First-principles data

We ran r2SCAN+U on triclinic Li2W2O7 [P-1, triclinic] and found that its net magnetic moment μ is 0.00 μB/atom. When orthorhombic MnPd2 [Pnma, orthorhombic] (double counting: fixed, kelvin: 600) is calculated with r2SCAN+DMFT at 600 K with a fixed double counting, paramagnetic, the band gap of the paramagnetic state from DMFT is 0.0 eV, the maximum persistent local magnetic moment along one axis in the paramagnetic state (DMFT) is 4.09 μ_B and the max. local √⟨m_z²⟩ (DMFT) is 4.17 μ_B. When hexagonal CrMoSe4 [P-6m2, hexagonal] is calculated with r2SCAN+rVV10, the net magnetic moment μ is 0.00 μB/atom. When tetragonal Ba5Y8Mn4O21 [I4/m, tetragonal] is calculated with DFT-r2SCAN, the net magnetic moment μ is 0.00 μB/atom. When orthorhombic Ag2NiCl4 [Imma, orthorhombic] is calculated with DFT-HSE06, the average volume per atom is 23.2 Å^3/atom. We ran DFT-r2SCAN on orthorhombic Ca2Pd4Ge3 (150) [Cmce, orthorhombic] and found that its electron work function is 3.64 eV. We ran r2SCAN+rVV10 on LaZn3As3 [Pnma] and found that its average volume per atom is 21.1 Å^3/atom. In experiments on LaZn3As3 (Pnma), the volume is 21.41 Å³/atom (296 K, diffraction). When monoclinic BaBOF3 [P2_1/c, monoclinic] is calculated with diffusion Monte Carlo on cohesion (with LDA's fixed nodes, against r2SCAN), the DMC correction to E_coh is -0.09 eV/atom.